Calculated properties

Formula, Space group, Case, experiment, Functional, Remark, Result
orthorhombic cobalt nitride (Co2N), "Pnnm, orthorhombic", "(100) slab, film 10.6 angstroms in thickness", -, r²SCAN, "doubtful: the average over energy may be far from the value at the Fermi level itself, and can even change the other way", DOS near E_F (about ±0.2 eV) 0.850 states/eV per atom
tetragonal gold silicide (Au4Si), "I-42m, tetragonal", "(110) slab, film 4.0 angstroms in thickness", -, r²SCAN, -, surface energy 0.90 J/m^2
Y5CuGa4, P4/mmm, "(110) surface, 7.4 Å film", -, HISS, -, DOS near E_F (about ±0.2 eV) 0.642 states/eV per atom
rhombohedral Ge13Si, "R3, rhombohedral", -, -, GGA-PBEsol, -, shear modulus (VRH average) 50.59 GPa; E_VRH 122.4 GPa; elastic stiffness coefficient c11 144.7 GPa; elastic stiffness coefficient c12 37.19 GPa; elastic stiffness coefficient c13 28.73 GPa
D019 Ti3Sn, P63/mmc, "(10-10) surface, 5.1 Å film", -, HSEsol, doubtful: it includes the strain energy of another functional's geometry, surface energy 1.85 J/m^2
Hf2Ir, I4/mmm, "(001) surface, 10.4 Å film", -, DFT-LDA, -, calculated band gap 0.00 eV
tetradymite-type Sb2SeTe2, -, -, "band gap = 0.34 eV (296 K, optical transmission)", TASK, -, calculated widest band gap in the vicinity of the Fermi level 0.548 eV; calculated energy of the lowest unoccupied state relative to the highest occupied state 0.548 eV
monoclinic cesium lead bromide (Cs2PbBr4), "C2/m, monoclinic", "(100) slab, film 12.5 angstroms in thickness", -, HISS+SOC, -, calculated band gap 3.62 eV